Calculated properties

Formula	Symmetry	Case	experimental value	Functional	Remark	Result
Fe3Zr2Ge	P63/mmc	+3% strain applied along the [0001] axis	-	PBE	-	average transverse strain -0.592 %
CuGaRbAs2	P-4m2	at a pressure of 2 GPa	-	rSCAN	doubtful	average DOS within approximately ±0.2 eV of the Fermi level 0.188 states/eV per atom
BiSbGa2Te6	-	ultrathin sheet, under an in-plane biaxial strain of +6%	-	MACE-MPA-0 (machine-learned potential)	-	strain energy 33.65 meV/atom; average in-plane stress (tensile positive) 2.505 N/m
MnSr2S4	I4/mmm	-	-	PET-OMat-S (machine-learned potential)	-	lowest zone-centre optic mode frequency (negative when imaginary) -49.96 cm⁻¹
Cd2Sc2InGaO8	C2/m	-	-	WC	doubtful	harmonic mean of the directional hole effective masses 1.596 mₑ
Na2FBr	P4/mmm	-	-	PET-MAD-S 1.6 (machine-learned potential)	-	volume 20.5 Å3/atom
PtCoSi	F-43m	-	-	PBEsol	-	ρ 11.57 g/cm³; mean nearest-neighbour (NN) spacing 2.360 Å; lattice constant a 5.451 Å; mean Co-site bond distance (CN = 4) 2.360 Å
SrGeCrNbO6	F-43m	-	-	PBE	-	net spin moment 0.30 Bohr magnetons per atom
NiAs-type manganese selenide	-	(0001)-plane biaxial strain: +2%, cell clamped out of plane	-	LDA	-	maximum site-projected spin moment 3.986 μ_B; strain energy 6.363 meV/atom; average in-plane stress (tensile positive) 2.735 GPa
Al2ZnCGe	P3m1	at a pressure of 8 GPa	-	PBE	doubtful	lattice constant a 3.320 Å; c-axis lattice parameter 7.830 Å; mean nearest-neighbour (NN) spacing 2.214 Å; maximum first-shell bond length around germanium 2.629 Å; volume change -13.34 %
GaBP2	P-4m2	-	-	LDA	-	lowest zone-centre optic mode frequency (negative when imaginary) 162.4 cm⁻¹
Ta2CAl	R-3m	-	Ta2CAl (211 MAX phase, P63/mmc): band gap = 0 eV (a metal, no gap)	PBE	-	calculated electronic band gap 0.00 eV
anatase hafnium oxide	I41/amd	-	HfO2 (P21/c): volume = 11.53 Å³/atom (diffraction)	PBE	-	volume 14.4 Å3/atom
rhenium ditelluride	-	ultrathin sheet	-	RPBE	without LO-TO splitting	highest Γ-point phonon frequency 217 cm⁻¹
Sn5Ge2Si3	R3m	-	-	PBE	-	lattice constant a 4.322 Å; c-axis lattice parameter 53.40 Å; ρ 4.745 g/cm³; mean nearest-neighbour (NN) spacing 2.558 Å; shortest Sn–X distance (X in the first shell) 2.641 Å; maximum first-shell bond length around tin 2.880 Å
Si2GeO6	C2	(001)-plane biaxial strain: +3.6%	-	PBEsol	-	lattice constant a 8.968 Å; unit cell dimension b 5.099 Å; c-axis lattice parameter 5.448 Å; ρ 2.997 g/cm³; mean nearest-neighbour (NN) spacing 1.651 Å; shortest Ge–X distance (X in the first shell) 1.760 Å
CrAgP2Se6	C2	-	-	LDA	-	formation enthalpy -0.16 eV per atom
hafnium silicate	P-6m2	(10-10)-plane biaxial strain: +2%	unstrained HfSiO4 (amorphous): band gap = 6.0 eV	HSEsol	-	calculated electronic band gap 6.26 eV
LaBa2SbO6	R-3	-	-	MACE-MPA-0 (machine-learned potential)	-	modulus of rigidity (Hill average) 43.12 GPa; aggregate Young's modulus Y (VRH) 115.1 GPa; C11 178.3 GPa; C12 97.11 GPa; C13 81.32 GPa; C33 168.2 GPa
rock-salt scandium nitride	-	+1.2% strain applied along the [110] axis	-	LDA	-	average DOS within approximately ±0.2 eV of the Fermi level 0.036 states/eV per atom; strain energy 1.898 meV/atom; axial stress under uniaxial loading (tensile positive) 4.869 GPa
tetragonal lead titanate	-	(001)-plane biaxial strain: -1%	-	PBE0	-	calculated electronic band gap 3.95 eV
AgRbBr2	P-3m1	-	-	PBE+D3(BJ)	without LO-TO splitting	highest Γ-point phonon frequency 117 cm⁻¹
Ge2Si	P3m1	+1.5% strain applied along the [11-20] axis	-	PBEsol	-	volume 22.1 Å3/atom
NbTiGe2Si2	C2	+1.5% [100]/[010] shear strain	-	PET-OMAD-S (machine-learned potential)	-	strain energy 0.992 meV/atom; shear stress 1.462 GPa